Simulation summary

Task: estimate the r2SCAN meta-GGA result for cubic VN (at 12 GPa).
Answer: V/N 8.4 Å³/atom
As measured, VN (Fm-3m) at ambient pressure has a volume of 8.77 Å³/atom (diffraction).

Q: What does r2SCAN meta-GGA give for Ca3SiO (space group Pnma) (-1.5% uniaxial strain along [100])?
A: The V/N is 20.7 Å³/atom.
Experimentally, unstrained Ca3SiO (Pnma) has a volume of 20.98 Å³/atom (diffraction).